Simulation summary

As measured, unstrained InS (Pnnm) has a band gap of 1.9 eV (single crystal, 300 K, optical measurements). According to DFT-LDA, InS (Pnnm, no. 58) (+1.6% (001) biaxial strain, out-of-plane dimension fixed) (remark: doubtful: the result may owe much to the strain of another method's geometry) has a calculated bandgap energy of 1.32 eV. At the hybrid DFT (HSE06) level, CdPb2SnTe4 (P4mm, no. 99) (-1.6% equibiaxial strain in (110)) shows a calculated bandgap energy of 0.00 eV.